Calculated properties

CaLiSb (P4/nmm, no. 129), Bi_Sb, ε_biaxial = +1%, strain plane (001) in the ordered-cell basis, doping level 1/8 by PBE0@PBE -> calculated largest gap near EF 2.125 eV, calculated HOMO-LUMO gap 2.125 eV
α-PbO2-type GeO2, Ag_Ge, 1/8 substitution by HSEsol -> calculated largest gap near EF 1.344 eV, calculated HOMO-LUMO gap 1.076 eV, net μ_spin per cell 1 μ_B, largest single-site spin moment (m_max) 0.351 μ_B; vs experiment: undoped GeO2 (rutile, P42/mnm): band gap = 4.68 eV (10 K, optical absorption)
LiBSiO4 (I-4, no. 82), neutral O_i, periodic cell with 35 atoms by HSE06@PBE -> calculated largest gap near EF 6.773 eV, calculated HOMO-LUMO gap 6.773 eV
SnSi2O6 (C2, no. 5), neutral V_Sn, periodic cell with 36 atoms by DFT (PBEsol) -> calculated largest gap near EF 2.305 eV, calculated HOMO-LUMO gap 0.286 eV
LuF3 (P-3m1, no. 164), Ba_Lu, 1/9 substitution by DFT (r2SCAN) -> calculated largest gap near EF 7.937 eV, calculated HOMO-LUMO gap 0.000 eV
ZnCd2S3 (P3m1, no. 156), Ga_Zn, 1/4 substitution by DFT (PBE) -> calculated largest gap near EF 0.813 eV, calculated HOMO-LUMO gap 0.000 eV
AlP (I-4m2), neutral H interstitial, under -2% of biaxial strain in the (001) plane, 32-atom cell by PBE+D3(BJ) -> calculated largest gap near EF 0.975 eV, calculated HOMO-LUMO gap 0.000 eV; vs experiment: undoped AlP (zincblende, F-43m): band gap = 2.45 eV (298 K, indirect)
ordered MoS1.5Te0.5 (P1, no. 1), Se_Te (site 1 of 2), 1/4 substitution by HSE06@PBE -> calculated largest gap near EF 1.125 eV, calculated HOMO-LUMO gap 1.125 eV